Calculated properties

According to r2SCAN, wurtzite ZnS [P63mc] (+6.75% shear strain between [1-100] and [0001]) (remark: without LO-TO splitting) has a top zone-centre optical mode of 339 cm-1. In experiments on unstrained ZnS (F-43m), the highest zone-centre phonon is 278 cm⁻¹ (at 16 K, by Raman scattering).

According to r2SCAN, monoclinic BaGeAs2O8 [C2/m] (+1% biaxial strain parallel to (001), zero out-of-plane strain) (remark: without LO-TO splitting) has a top zone-centre optical mode of 927 cm-1.

At the r2SCAN level, rhombohedral ordered In0.75Ga0.25P0.5Sb0.5 [R3m] (remark: without LO-TO splitting) shows a top zone-centre optical mode of 341 cm-1.

At the LDA level, lonsdaleite Si (-1% strain applied along the [0001] axis) (remark: without LO-TO splitting) shows a top zone-centre optical mode of 514 cm-1. Experiment gives unstrained Si (4-layer polytype, P63/mmc) a highest zone-centre phonon of 516 cm⁻¹ (powder, Raman at room temperature).